{"compound": "MgCu2ZnO4", "space_group": "P3m1", "method": "PBE", "density of states within about 0.2 eV of the Fermi energy [states/eV per atom]": 0.757}
{"compound": "tetragonal Pb2BiKO6", "space_group": "I-42m", "method": "PBEsol", "remark": "doubtful", "hole conductivity effective mass (directional harmonic mean) [mₑ]": 2.363}
{"compound": "InGaO3", "space_group": "R3c", "method": "PBE", "atomic volume [Å^3/atom]": 11, "experiment": "InGaO3 (P63/mmc): volume 11.42 Å³/atom (diffraction)"}
{"compound": "trigonal ordered Ta0.25Nb0.75Co2", "space_group": "P3m1", "system": "FM ordering", "method": "PBEsol", "remark": "doubtful", "magnetization M [μB per atom]": 0.2}
{"compound": "Pd4GeSi3", "space_group": "R3", "method": "PET-OMat-S (machine-learned potential)", "atomic volume [Å^3/atom]": 15}
{"compound": "cubic AlNb6Sb", "space_group": "Pm-3", "method": "SCAN", "density of states within about 0.2 eV of the Fermi energy [states/eV per atom]": 1.321}
{"compound": "rhombohedral HgPbS2", "space_group": "R-3m", "method": "PET-MAD-S 1.6 (machine-learned potential)", "remark": "doubtful: the cell is unstable against strain in DFT", "second-order elastic constant C11 [GPa]": 77.91, "second-order elastic constant C12 [GPa]": 67.49, "second-order elastic constant C13 [GPa]": 49.00, "second-order elastic constant C33 [GPa]": 89.96, "second-order elastic constant C44 [GPa]": -3.17}
{"compound": "tetragonal Ba2YTaO6 (barium yttrium tantalate)", "space_group": "P4/mmm", "system": "-1% uniaxial deformation along [110]", "method": "PBE", "effective mass of electrons [mₑ]": 0.60}